Computed values

Crystal & Symmetry & lab value & Method & Remark & Result \\
\hline
Mn4N3 & #139 & - & DFT (r2SCAN) & - & largest atomic moment 3.33 μB; magnetisation 0.13 T; size of the spin polarisation at Fermi level 47 %; lead of parallel spins over the best other order -198 meV per magnetic atom \\
Cu3(PO4)2 & #14 & Cu3(PO4)2 (P-1): ordered moment 0.68 μB (for Cu) & hybrid DFT (HSE06) & - & largest atomic moment 0.79 μB; magnetisation 0.00 T; lead of parallel spins over the best other order -2 meV per magnetic atom \\
Ba2Sr6Ti5Re3O24 & #148 & - & r²SCAN+U & the magnetic order is undecided & largest atomic moment 1.20 μB; magnetisation 0.07 T; size of the spin polarisation at Fermi level 23 %; lead of parallel spins over the best other order -123 meV per magnetic atom \\
ZnFeAl2Te6 & R-3m & - & r²SCAN+rVV10 & - & largest atomic moment 2.80 μB; magnetisation 0.00 T; size of the spin polarisation at Fermi level 0.00 %; lead of parallel spins over the best other order -39 meV per magnetic atom \\
SrFe4O7 & #176 & - & r²SCAN+U & - & largest atomic moment 3.95 μB; magnetisation 0.00 T; lead of parallel spins over the best other order -282 meV per magnetic atom \\
Nb2VMn6 & #1 & - & DFT (r2SCAN) & - & largest atomic moment 3.10 μB; magnetisation 0.00 T; size of the spin polarisation at Fermi level 0.00 % \\
SnGeC & #147 & - & DFT (r2SCAN) & - & largest atomic moment 0.16 μB; magnetisation 0.00 T; size of the spin polarisation at Fermi level 0.00 %; lead of parallel spins over the best other order -7 meV per magnetic atom \\
LaCr3As3 & Pnma & - & r²SCAN+rVV10 & - & largest atomic moment 3.27 μB; magnetisation 0.00 T; size of the spin polarisation at Fermi level 0.00 %; lead of parallel spins over the best other order -115 meV per magnetic atom \\
VCo3Be2 & #63 & - & DFT (r2SCAN) & - & largest atomic moment 0.64 μB; magnetisation 0.01 T; size of the spin polarisation at Fermi level 25 % \\
Ni2Au & #129 & - & DFT (r2SCAN) & the magnetic order is undecided & largest atomic moment 0.79 μB; magnetisation 0.00 T; size of the spin polarisation at Fermi level 0.00 %; lead of parallel spins over the best other order -1 meV per magnetic atom \\
Fe6GaGe & #123 & - & DFT (r2SCAN) & - & largest atomic moment 2.70 μB; magnetisation 1.81 T; size of the spin polarisation at Fermi level 35 %; lead of parallel spins over the best other order 126 meV per magnetic atom \\
Li2SrCr2Se5 & #12 & - & DFT (r2SCAN) & the magnetic order is undecided & largest atomic moment 2.98 μB; magnetisation 0.33 T; lead of parallel spins over the best other order 0.0 meV per magnetic atom \\
V2O2(AsO4) & #19 & - & r²SCAN+U & the magnetic order is undecided & largest atomic moment 1.43 μB; magnetisation 0.35 T; lead of parallel spins over the best other order 0.0 meV per magnetic atom \\
Sc3AlCrN5 & #8 & - & DFT (r2SCAN) & - & largest atomic moment 2.37 μB; lead of parallel spins over the best other order -73 meV per magnetic atom \\
Li3CoFeS4 & #1 & - & DFT (r2SCAN) & - & largest atomic moment 3.53 μB; magnetisation 0.14 T; lead of parallel spins over the best other order -243 meV per magnetic atom \\
Ta2S5 & Pm & - & r²SCAN+rVV10 & - & largest atomic moment 0.33 μB; magnetisation 0.01 T; size of the spin polarisation at Fermi level 23 %; lead of parallel spins over the best other order -19 meV per magnetic atom \\